cubic ruthenia in Fm-3m, cubic, at p = 3 GPa
functional: GFN1-xTB (tight binding)
volume: 9.9 Å³ per atom
expt.: RuO2 (P42/mnm) at ambient pressure: volume = 10.46 Å³/atom (diffraction)

monoclinic NiPdPt2Si4 in Pm, monoclinic
functional: r²SCAN
density of states within about 0.2 eV of the Fermi level: 0.257 states/eV per atom

orthorhombic HfO8SiSn2 in Cmm2, orthorhombic, -2.25% axial strain in the [010] direction
functional: GGA-PBEsol
volume: 10.9 Å³ per atom

rhombohedral ordered Mg0.4Cd0.2Zn0.4O in R3m, rhombohedral, +1.5% axial strain in the [0001] direction
functional: HSE
calculated smallest direct gap: 2.041 eV

tetragonal ordered Cd0.5Zn0.5Se in P-4m2, tetragonal
functional: GGA-PBEsol
formation energy: -0.60 eV per atom

body-centered cubic titanium
functional: r²SCAN
volume: 17.2 Å³ per atom
expt.: volume = 17.68 Å³/atom (298 K, diffraction)

titanium(IV) oxide-II, -1% axial strain in the [001] direction
functional: GFN1-xTB (tight binding)
energy relative to the unstrained cell: 0.628 meV/atom
uniaxial stress, positive in tension: -2.215 GPa

orthorhombic In2N5Sc2Y in Imm2, orthorhombic, +1% (001) biaxial strain
functional: LDA
energy relative to the unstrained cell: 3.087 meV/atom
mean in-plane stress, positive in tension: 4.062 GPa

tetragonal MoO9Re2 in I4/mmm, tetragonal, I4/mmm site ordering, fraction of unlike pairs = 56%
functional: GGA-PBE
formation energy: -1.75 eV per atom

monoclinic O5SnW in Pm, monoclinic, at p = 15 GPa
functional: WC
volume: 12.2 Å³ per atom

LaYAl2O6 in R32, -0.5% biaxial strain in the (0001) plane
functional: LAK
energy relative to the unstrained cell: 0.951 meV/atom
mean in-plane stress, positive in tension: -2.468 GPa

B6AlP7 in R3m
functional: GFN1-xTB (tight binding)
volume: 13.2 Å³ per atom